Computed values

When wurtzite ZnTe in P63mc is calculated with GGA-PBEsol, the unit-cell edge length a is 4.283 Å and the lattice constant c is 7.045 Å. Measurements on ZnTe (P63mc) find a = 4.27, c = 6.99 Å (diffraction).